DFT results

1. WMoC2 (Pmm2, #25): LDA DOS near EF (about ±0.4 eV) 0.193 states/eV per atom
2. Ga2AlB2P5 (R3m, #160): PBE cell volume per atom 17.1 Å^3/atom
3. TiGaAl (I-4m2), Ni substituting for Al (next to 8 Al and 4 Ti), 1 in 8: PBE lattice parameter a 3.926 Å, unit-cell parameter c 24.28 Å, avg. dopant–NN distance (12 neighbors) 2.763 Å, atomic volume change ΔΩ/Ω0 -1.619 %
4. KCl: PBE+D3(BJ) calculated widest band gap in the vicinity of the Fermi level 5.166 eV, calculated E_gap (HOMO-LUMO) 5.166 eV [experiment: band gap = 8.4 eV (direct)]
5. ZnSiN2 (R3m), (11-20) surface, 4.6 Å film: PET-OMAD-S+D3(BJ) (machine-learned potential) surface energy σ 1.90 J/m²
6. Ga4Al4P3N5 (I-42m, #121): PBEsol (remark: doubtful) DOS near EF (about ±0.4 eV) 0.043 states/eV per atom
7. Li16Nb2N8O (R-3, #148), neutral N vacancy (site 1 of 2), 27-atom cell: HSE06 calculated widest band gap in the vicinity of the Fermi level 1.741 eV, calculated E_gap (HOMO-LUMO) 0.000 eV, cell spin magnetic moment 1 μ_B, maximum local spin moment 0.377 μ_B
8. InGa2As2Bi (P3m1, #156), substitutional Sn impurity at the Bi site, 1 in 4: LDA (remark: doubtful) DOS near EF (about ±0.4 eV) 0.177 states/eV per atom
9. chalcopyrite MgSiAs2 (I-42d), (110) surface, 8.4 Å film: PBEsol ionization potential 5.20 eV
10. RuPd2NiGe2 (P-4m2, #115), (001)-oriented surface, 6.4 Å film: PBEsol surface energy σ 1.41 J/m²
11. V3AsP2 (Cmcm, #63): PBEsol D_calc 5.900 g/cc, ⟨dNN⟩ 2.387 Å, lattice parameter a 9.468 Å, unit-cell edge length b 5.449 Å, unit-cell parameter c 6.322 Å, average bond length from P to its 6 closest atoms 2.390 Å
12. Ge3Si (P3m1, #156), neutral Ge vacancy (site 5 of 9), 36-atom cell, Ge-rich: PBE (remark: doubtful) E_f 2.24 eV
13. CoNiAl2, (110)-oriented film, about 10 Å thick: PBE net spin moment 0.06 Bohr magnetons per atom
14. α-Fe: PBE lattice parameter a 2.830 Å, D_calc 8.182 g/cc, ⟨dNN⟩ 2.451 Å, average bond length from Fe to its 8 closest atoms 2.451 Å [experiment: a = 2.86 Å (bcc, 298 K), density = 7.86 g/cm³ (bc cubic, 293 K)]
15. AlN, neutral N vacancy, 36-atom cell: LDA (remark: doubtful: the moment doesn't fit the electron count, so bands are partly filled on this k-mesh) calculated widest band gap in the vicinity of the Fermi level 2.973 eV, calculated E_gap (HOMO-LUMO) 0.000 eV [experiment: undoped AlN (P63mc): band gap = 6.19 eV (7 K)]
16. LiAgNb2N3F3 (C2, #5): PBE calculated band gap 1.21 eV
17. N-phase NaNbO3: LDA calculated smallest direct gap 2.773 eV [experiment: NaNbO3 (Pbcm): smallest direct gap = 4.45 eV (295 K, spectroscopic ellipsometry)]
18. Pb2STe (C2/m, #12), (010)-oriented surface, 4.4 Å film: HSE06@PBE calculated smallest direct gap 2.136 eV
19. PtSSe (P-3m1, #164): rVV10 DOS near EF (about ±0.4 eV) 0.195 states/eV per atom
20. Ga2AsCl (Pmn21, #31), (100)-oriented surface, 7.9 Å film: PBEsol slab thickness d between the centres of the outermost atoms 6.921 Å
21. TiAu, (110) film, about 7 Å thick: LDA net spin moment 0.31 Bohr magnetons per atom
22. rhombohedral InSe, 2D sheet, 1 layer: HSE06@PBE ionization potential 6.44 eV
23. pyrite-type RhTe2, substitutional I impurity at the Te site, 1 in 16: PET-OMAD-S (machine-learned potential) substitution energy 0.56 eV
24. P4Se5S (Cm, #8): PBE+D3(BJ) D_calc 4.437 g/cc, ⟨dNN⟩ 2.356 Å, lattice parameter a 12.91 Å, unit-cell edge length b 3.540 Å, unit-cell parameter c 9.034 Å, lattice angle β of the conventional cell 93.31 °